{"compound": "Cs2SnAs2", "space_group": "Ibam", "method": "PBEsol", "volume [Å³ per atom]": 39.0, "measured": "volume = 39.40 Å³/atom (diffraction)"}